DFT results

Task: estimate the HSE06+D3 result for α-Sm (space group R-3m).
Answer: volume per atom 32.1 Å³/atom
In experiments on it, the volume is 33.12 Å³/atom (diffraction).

Task: estimate the PET-OMat (a learned potential that was trained on PBE), at its own relaxed structure and not DFT's result for Cr23C6 (space group Fm-3m).
Answer: volume per atom 10.1 Å³/atom
Experiment gives it a volume of 10.41 Å³/atom (diffraction).

Q: What does BEEF-vdW give for Cu4YBa2O8 (space group Cmmm)?
A: The volume per atom is 14.1 Å³/atom.
Experimentally, Cu4YBa2O8 (Cmmm) has a volume of 13.42 Å³/atom (11 K, diffraction).

Q: What does HSE06 give for Heusler Co2MnSi (space group Fm-3m)?
A: The volume per atom is 11.0 Å³/atom.
In experiments on it, the volume is 11.09 Å³/atom (diffraction).

Task: estimate the BEEF-vdW result for Rb3Ta2AsS11 (space group Cc).
Answer: volume per atom 28.7 Å³/atom
In the lab, it shows a volume of 25.67 Å³/atom (100 K, diffraction).

Task: estimate the r2SCAN0 result for 2-MnP4.
Answer: volume per atom 14.2 Å³/atom
As measured, it has a volume of 14.61 Å³/atom (diffraction).

Task: estimate the MS2 result for B2 ScRu (space group Pm-3m).
Answer: volume per atom 16.3 Å³/atom
Measurements on it find a volume of 16.43 Å³/atom (diffraction).

Q: What does LDA give for KIO4 (space group I41/a)?
A: The volume per atom is 15.6 Å³/atom.
Experiment gives it a volume of 17.49 Å³/atom (diffraction).

Q: What does RPBE give for SmPO4 (space group P2_1/c)?
A: The volume per atom is 12.7 Å³/atom.
In the lab, it shows a volume of 11.85 Å³/atom (diffraction).

Task: estimate the B3LYP result for ZnErCsTe3 (space group Cmcm).
Answer: volume per atom 39.2 Å³/atom
Measurements on ZnErCsTe3 (Cmcm) find a volume of 35.01 Å³/atom (153 K, diffraction).

Task: estimate the PBE result for Ga4SnSe7 (space group Pc).
Answer: volume per atom 28.2 Å³/atom
In the lab, it shows a volume of 26.25 Å³/atom (293 K, diffraction).

Task: estimate the vdW-DF-cx result for RbC8 (space group Fddd).
Answer: volume per atom 13.2 Å³/atom

Q: What does PBEsol give for SnF4 (space group I4/mmm)?
A: The volume per atom is 13.8 Å³/atom.
As measured, it has a volume of 13.01 Å³/atom (diffraction).

Q: What does rev-vdW-DF2 give for orthorhombic perovskite GaNdO3?
A: The volume per atom is 11.8 Å³/atom.
Experiment gives GaNdO3 (Pnma) a volume of 11.44 Å³/atom (diffraction).

Q: What does HSEsol give for CuAl2-type FeGe2?
A: The volume per atom is 14.3 Å³/atom.

Q: What does PBE give for stannite SnCdCu2Se4?
A: The volume per atom is 25.4 Å³/atom.
Experiment gives SnCdCu2Se4 (I-42m) a volume of 24.26 Å³/atom (diffraction).

Q: What does PBE0 give for zircon-type VYbO4?
A: The volume per atom is 12.9 Å³/atom.
In the lab, it shows a volume of 12.87 Å³/atom (diffraction).

Q: What does PBE give for CsGeI3 (space group R3m)?
A: The volume per atom is 45.9 Å³/atom.
In experiments on it, the volume is 42.79 Å³/atom (293 K, diffraction).

Q: What does BLYP give for Pb3Y5 (space group P6_3/mcm)?
A: The volume per atom is 30.9 Å³/atom.

Q: What does LDA give for Al2Be3Si6O18 (space group P6/mcc)?
A: The volume per atom is 11.5 Å³/atom.
Experiment gives it a volume of 11.63 Å³/atom (diffraction).

Task: estimate the r2SCAN+D4 result for bunsenite (NiO).
Answer: volume per atom 8.9 Å³/atom
As measured, NiO (Fm-3m) has a volume of 9.08 Å³/atom (diffraction).

Task: estimate the vdW-DF-cx result for rock-salt KCl.
Answer: volume per atom 31.1 Å³/atom
In the lab, it shows a volume of 31.15 Å³/atom (diffraction).

Task: estimate the PBE0 result for ZrIr (space group Pm-3m).
Answer: volume per atom 17.8 Å³/atom
In the lab, ZrIr (Pm-3m) shows a volume of 18.26 Å³/atom (diffraction).

Task: estimate the PBE result for wurtzite BeO.
Answer: volume per atom 7.0 Å³/atom
Experiment gives BeO (P63mc) a volume of 6.90 Å³/atom (diffraction).

Task: estimate the r2SCANh result for wurtzstannite CdCu2GeS4.
Answer: volume per atom 19.8 Å³/atom
When it is measured, the volume is 19.85 Å³/atom (diffraction).

Task: estimate the PBEsol result for TlAsSe2 (space group P21/c).
Answer: volume per atom 26.3 Å³/atom
Experiment gives TlAsSe2 (P21/c) a volume of 27.29 Å³/atom (293 K, diffraction).

Q: What does HSE06+D3 give for gamma-CuI (space group F-43m)?
A: The volume per atom is 26.5 Å³/atom.
Measurements on CuI (F-43m) find a volume of 27.74 Å³/atom (diffraction).

Q: What does vdW-DF-cx give for Ga3Ce3Ge2O10S3 (space group P-62c)?
A: The volume per atom is 15.4 Å³/atom.

Q: What does r2SCAN0 give for Sn2Ga2S5 (space group Pna2_1)?
A: The volume per atom is 24.1 Å³/atom.
Measurements on it find a volume of 23.33 Å³/atom (diffraction).

Q: What does revPBE give for paramelaconite (Cu4O3)?
A: The volume per atom is 12.7 Å³/atom.
As measured, it has a volume of 12.09 Å³/atom (diffraction).

Q: What does optB86b-vdW give for CoSb3 skutterudite?
A: The volume per atom is 23.3 Å³/atom.
Experiment gives it a volume of 23.69 Å³/atom (diffraction).

Q: What does LDA give for ZrS3 (space group P2_1/m)?
A: The volume per atom is 19.6 Å³/atom.